Calculated properties

Task: estimate the PET-MAD-S 1.6 (machine-learned potential) result for Zr2Nb3N5 in R-3m.
Answer: formation energy -1.47 eV per atom

Task: estimate the r2SCAN meta-GGA result for IrPt2Te6 in C2/m (remark: doubtful: it includes the strain energy of another functional's geometry).
Answer: formation energy -0.43 eV per atom

Q: What does PET-OMAD-S (machine-learned potential) give for NaMgBi in P4/nmm?
A: The formation energy is -0.42 eV per atom.

Task: estimate the optB88-vdW result for Ge2S3Se in Imm2 (remark: doubtful: it includes the strain energy of another functional's geometry).
Answer: formation energy -0.26 eV per atom

Q: What does r2SCAN meta-GGA give for Ba3Hg3As2P in P-6 (remark: doubtful: it includes the strain energy of another functional's geometry)?
A: The formation energy is -0.76 eV per atom.

Task: estimate the SevenNet-l3i5 (machine-learned potential) result for CrCoBr4 in Cmmm.
Answer: formation energy -0.56 eV per atom

Q: What does r2SCAN meta-GGA give for HfSnS4 in Pc?
A: The formation energy is -0.97 eV per atom.

Q: What does r2SCAN+rVV10 give for BiTaC2 in R3m?
A: The formation energy is 0.62 eV per atom.

Q: What does SevenNet-0 (machine-learned potential) give for rhombohedral BiAlO3 in R3c?
A: The formation energy is -2.12 eV per atom.

Q: What does PET-OMAD-S (machine-learned potential) give for TiRh in P-6m2?
A: The formation energy is -0.51 eV per atom.
Measurements on TiRh (phase not stated) find a formation enthalpy of -143 kJ/mol (calorimetry at 1400 K, high-temperature mixing calorimetry).

Q: What does DFT (PBEsol) give for CsYF4 in R-3m?
A: The formation energy is -3.70 eV per atom.

Q: What does DFT (PBEsol) give for TiTaC2 in R-3m?
A: The formation energy is -0.85 eV per atom.

Q: What does DFT (PBE) give for NbPbS2 in P6_3/mmc (remark: doubtful: it includes the strain energy of another functional's geometry)?
A: The formation energy is -0.91 eV per atom.

Task: estimate the MACE-MPA-0 (machine-learned potential) result for MnGe3S2Se2 in Imm2.
Answer: formation energy -0.27 eV per atom

Task: estimate the WC result for MgCdScGa3O8 in R3m (remark: doubtful: it includes the strain energy of another functional's geometry).
Answer: formation energy -2.22 eV per atom

Q: What does r2SCAN meta-GGA give for TaNb5C3N3 in Cm (remark: doubtful: it includes the strain energy of another functional's geometry)?
A: The formation energy is -0.92 eV per atom.

Q: What does PET-OMat-S (machine-learned potential) give for La2ScHf in Pmm2?
A: The formation energy is 0.24 eV per atom.

Q: What does PBE+D3(BJ) give for CdSnPSb in R3m (remark: doubtful: it includes the strain energy of another functional's geometry)?
A: The formation energy is -0.01 eV per atom.

Task: estimate the DFT-LDA result for GeHfO4 in P6_3mc (remark: doubtful: it includes the strain energy of another functional's geometry).
Answer: formation energy -2.68 eV per atom

Task: estimate the r2SCAN+D3(BJ) result for Bi6Se2Te7 in C2/m.
Answer: formation energy -0.29 eV per atom

Q: What does SevenNet-l3i5 (machine-learned potential) give for Ta3NbC4 in P2/c?
A: The formation energy is -0.61 eV per atom.

Task: estimate the DFT (PBEsol) result for AlB3N2Sb2 in Pmm2 (remark: doubtful: it includes the strain energy of another functional's geometry).
Answer: formation energy 0.24 eV per atom

Task: estimate the MACE-MPA-0 (machine-learned potential) result for Na2OsCl3Br3 in Fmm2.
Answer: formation energy -1.01 eV per atom

Q: What does DFT-LDA give for ReMoTe4 in P-6m2 (remark: doubtful: it includes the strain energy of another functional's geometry)?
A: The formation energy is -0.04 eV per atom.

Task: estimate the r2SCAN meta-GGA result for TlNb4O5F in P4/mmm.
Answer: formation energy -2.38 eV per atom

Task: estimate the DFT (PBE) result for Li3GeC2 in Imm2.
Answer: formation energy 0.30 eV per atom

Task: estimate the LAK result for LuGe2TaO6 in P4/mmm (remark: doubtful: it includes the strain energy of another functional's geometry).
Answer: formation energy -2.06 eV per atom

Task: estimate the revPBE result for PbSi4Ge5 in Cm (remark: doubtful: it includes the strain energy of another functional's geometry).
Answer: formation energy 0.12 eV per atom

Q: What does LAK give for GeZrTi2O8 in Imm2 (remark: doubtful: it includes the strain energy of another functional's geometry)?
A: The formation energy is -3.08 eV per atom.

Task: estimate the DFT (PBE) result for RbCa2AsSe in I-4m2.
Answer: formation energy -1.05 eV per atom

Q: What does r2SCAN+D3(BJ) give for spinel cadmium aluminate in Fd-3m?
A: The formation energy is -2.77 eV per atom.
When it is measured, the formation enthalpy is -1917 kJ/mol (298 K, Kubaschewski's thermochemical tables).

Task: estimate the DFT (PBE) result for TaNb2VO10 in Pm (remark: doubtful: it includes the strain energy of another functional's geometry).
Answer: formation energy -2.53 eV per atom